Calculated properties

Y2GeSe (R-3m); DFT (r2SCAN); N(E) within ~0.4 eV of EF 0.200 states/eV per atom
Ta2CrIr (P4/mmm), biaxial ε∥ = -1.2%, (001) plane; PET-OMAD-S (machine-learned potential); min. optical phonon freq. at Γ (imag. as negative) 106.2 1/cm
SnSiGe2 (P-4m2); DFT (r2SCAN); calculated lowest direct bandgap 0.350 eV
alpha-quartz GeO2 (P3121), -3% biaxial strain in the (0001) plane; DFT (r2SCAN); static k value 6.1 [measured: unstrained GeO2 (P42/mnm): static permittivity 14.5 (single crystal, in the basal plane, infrared reflectance)]
Pt2Cd2SSe3 (R3m); HSEsol; calculated electronic band gap 0.00 eV
BeZn2CdTe4 (P-42m); LDA (VWN); me* 0.10 mₑ
NiC2N2SeS (Cm), ε = +3% along [010], all other strain components zero; rVV10; magnetic moment 0.29 μ_B/atom
TiRhPtAu (Pmmm); hybrid DFT (HSE06); N(E) within ~0.2 eV of EF 0.145 states/eV per atom; Hill-averaged shear modulus GH 115.0 GPa; Young's modulus (Voigt–Reuss–Hill average) 296.4 GPa; Poisson's ratio (Hill) 0.289; longitudinal acoustic velocity (polycrystalline average) 5.084 km s⁻¹; transverse acoustic velocity vT in polycrystalline form 2.769 km s⁻¹
Y6CoO12 (R-3); SevenNet-l3i5 (machine-learned potential); min. optical phonon freq. at Γ (imag. as negative) 52.32 1/cm
SnSbTe3 (P21/m); rVV10; N(E) within ~0.2 eV of EF 0.514 states/eV per atom; Hill-averaged shear modulus GH 9.52 GPa; Young's modulus (Voigt–Reuss–Hill average) 26.13 GPa; Poisson's ratio (Hill) 0.372
BaSr3H4N4 (Imm2); DFT (r2SCAN) (remark: without LO-TO splitting); highest Γ-point phonon frequency 3271 1/cm
WFe2 (Fd-3m); MGGAC; magnetic moment 1.80 μ_B/atom
Rh2PtNiAl4 (R-3m); optB88-vdW; calculated electronic band gap 0.00 eV
Ca2AuCu3 (Cm); DFT (r2SCAN); E_form -0.30 eV per atom
BaSc2Zn2 (Cmmm); DFT (r2SCAN) (remark: without LO-TO splitting); highest Γ-point phonon frequency 224 1/cm
NaBeSb (P-6m2); DFT (r2SCAN); average volume per atom 23.8 Å³/atom [measured: NaBeSb (P63/mmc): volume 23.10 Å³/atom (diffraction)]
anti-ThCr2Si2-type Gd2BiO2, [001] axis strained uniaxially by +1%; DFT-PBEsol; average volume per atom 20.3 Å³/atom
Mg4NbPN6 (Cm); DFT-PBEsol; harmonic mean of the directional hole effective masses 1.610 mₑ; Hill-averaged shear modulus GH 62.63 GPa; Young's modulus (Voigt–Reuss–Hill average) 163.2 GPa; Poisson's ratio (Hill) 0.303; longitudinal acoustic velocity (polycrystalline average) 7.948 km s⁻¹
K2NaAs (F-43m); DFT (LDA); E_form -0.46 eV per atom
TiOsCoGa (F-43m); WC; calculated electronic band gap 0.00 eV
Y2Sc3AgSe8 (R3m); MACE-MPA-0 (machine-learned potential); Hill-averaged shear modulus GH 10.81 GPa; Young's modulus (Voigt–Reuss–Hill average) 30.30 GPa; elastic constant C11 67.72 GPa; elastic constant C12 41.52 GPa; elastic constant C13 40.22 GPa; elastic constant C33 83.94 GPa
Mg4CuGa (I422); hybrid DFT (HSE06); elastic constant C33 82.55 GPa; elastic constant C44 29.48 GPa; Poisson's ratio (Hill) 0.329
Sr4ZnIn (P4/mmm); DFT-PBEsol; intrinsic resistivity at 300 K 35.0 μΩ·cm
BaEuIr2Ge6 (Amm2); MACE-MPA-0 (machine-learned potential); Hill-averaged shear modulus GH 35.82 GPa; Young's modulus (Voigt–Reuss–Hill average) 93.63 GPa; Poisson's ratio (Hill) 0.307; longitudinal acoustic velocity (polycrystalline average) 3.839 km s⁻¹; transverse acoustic velocity vT in polycrystalline form 2.026 km s⁻¹; elastic Debye temperature θD 244.0 K